Simulation summary

GGA-PBEsol gives Ti₃N (P6₃22, hexagonal) (remark: without LO-TO splitting) a highest Γ-point phonon frequency of 601 cm^-1.
GGA-PBEsol predicts that MgPt₆Sn (P4/mmm, tetragonal) (on the lattice of MgPt6Al) has a basal-plane ρ_e-ph at room temperature of 21.19 μΩ·cm, a c-axis electron-phonon resistivity at room temperature of 21.16 μΩ·cm, an EPC constant λ of 0.366 and an electronic mean free path at room temperature of 5.776 nm.
r²SCAN predicts that Ni2Ag3 (R-3m) has an E_form of 0.3 eV atom⁻¹.
r²SCAN predicts that Hf₂GaP (Cmcm, orthorhombic) (remark: without LO-TO splitting) has a highest Γ-point phonon frequency of 408 cm^-1.
GGA-PBEsol predicts that Zr6AlC (R-3) has an electronic density of states near the Fermi level (within about 0.2 eV) of 1.009 states/eV per atom, a Hill-averaged shear modulus G_H of 36.31 GPa, a VRH Young's modulus of 97.69 GPa, a C11 of 158.1 GPa, a C12 of 77.90 GPa and a C13 of 73.07 GPa.
MACE-MPA-0 (machine-learned potential) gives Mg₂BeS₃ (Cc, monoclinic) a lowest zone-center optical phonon frequency (negative if imaginary) of 92.99 cm^-1.
HSE gives ZrNbRu (I4mm, tetragonal) (on the lattice of TaNbRu) (remark: without LO-TO splitting) a highest Γ-point phonon frequency of 306 cm^-1.
GGA-PBEsol predicts that Y4Ti4Ga3Ge (I4mm) (on the lattice of Y4Ti4Si3Ge) has a theoretical band gap E_g of 0.0 eV.
r2SCANh predicts that Cs2SnH6 (P-3m1) has a theoretical band gap E_g of 2.7 eV.
r²SCAN gives Heusler Co2FeSn (Fm-3m) an E_form of -0.1 eV atom⁻¹.
WC predicts that Nb₂VAu (P4/mmm, tetragonal) has a volume of 16 Å^3/atom.
PET-OMat-S (machine-learned potential) gives Mn₅Pt (Cmmm, orthorhombic) a lowest zone-center optical phonon frequency (negative if imaginary) of 55.22 cm^-1.
GGA-PBEsol gives LiMgLaPd2 (I-4m2) (+1.6% uniaxial strain along [100], other dimensions held) a theoretical band gap E_g of 0.0 eV.
r²SCAN gives V3Mo5 (P4/mmm) (-1.5% biaxial strain in the (001) plane) a volume of 14 Å^3/atom.
PET-OMat-S (machine-learned potential) gives OsPt5 (Cmmm) a lowest zone-center optical phonon frequency (negative if imaginary) of 92.06 cm^-1.
r²SCAN predicts that LiTiRhPb (F4̄3m, cubic) (-0.5% uniaxial strain along [001]) has a strain energy of 0.107 meV per atom and a tension-positive uniaxial stress of -0.428 GPa.
r2SCAN+D3(BJ) gives HgP2 (P63/mmc) a C33 of 32.47 GPa, a C44 of 5.02 GPa and a Poisson's ratio from the Hill-averaged bulk and shear moduli of 0.261.
HSE predicts that Sr4ZnTl (P4/mmm) has a bulk elastic modulus of 18 GPa.
DFT-LDA predicts that Y₂SnTe₄ (C2/m, monoclinic) has a bulk elastic modulus of 36 GPa.
SevenNet-0+D3(BJ) (machine-learned potential) gives W2Se3Te (Cm) a highest Γ-point phonon frequency of the simulation cell of 273.9 cm^-1.
r²SCAN predicts that L12 TaIr₃ (Pm3̄m, cubic) has an E_form of -0.7 eV atom⁻¹.
DFT-LDA gives Bi₄S₃OCl₄ (P3m1, trigonal) (remark: doubtful) an electron effective mass m* of 0.73 m₀.
r²SCAN predicts that LaSc2NC2 (P-3m1) has an electronic density of states near the Fermi level (within about 0.2 eV) of 0.958 states/eV per atom.
PET-OMat-S+D3(BJ) (machine-learned potential) gives K2TiH6 (P-62m) a lowest zone-center optical phonon frequency (negative if imaginary) of 113.7 cm^-1.
HSE06+BSE predicts that Mg3S2Se (Cc) has a refractive index n at 589 nm with electron-hole interaction of 2.253.
HSE gives ZrNbV2Ge2 (P4mm) an electronic density of states near the Fermi level (within about 0.2 eV) of 0.291 states/eV per atom.
PBEsol+DMFT gives ZrPdSn (P6₃mc, hexagonal) a maximum long-time d-shell magnetic moment in the paramagnetic phase of 0.022 μB, a largest instantaneous d-electron local moment of 0.769 μB and a quasiparticle mass enhancement of 1.009.
MACE-MPA-0 (machine-learned potential) gives Cr₃MnSn₂ (P4mm, tetragonal) (remark: without LO-TO splitting) a highest Γ-point phonon frequency of 207 cm^-1.
DFT-LDA predicts that yttrium(III) bromide (YBr₃) (C2/m, monoclinic) has a volume of 32 Å^3/atom.
PET-OMAD-S+D3(BJ) (machine-learned potential) gives α-lead(IV) oxide a volume of 13 Å^3/atom. Experiment gives it a volume of 13.49 Å³/atom (diffraction).
r2SCAN+rVV10 predicts that Cu2Ga2S3Se (Cm) has an average Cu-site bond length (4 nearest neighbors) of 2.311 Å.
GGA-PBEsol gives MgScCo₄ (F4̄3m, cubic) a C44 of 69.39 GPa, a highest Γ-point phonon frequency of the simulation cell of 346.2 cm^-1, a largest on-site spin moment of 1.263 μB, a Poisson's ratio from the Hill-averaged bulk and shear moduli of 0.330, a speed of sound (longitudinal, polycrystalline) of 5.745 km s⁻¹ and a polycrystalline shear wave velocity of 2.893 km s⁻¹.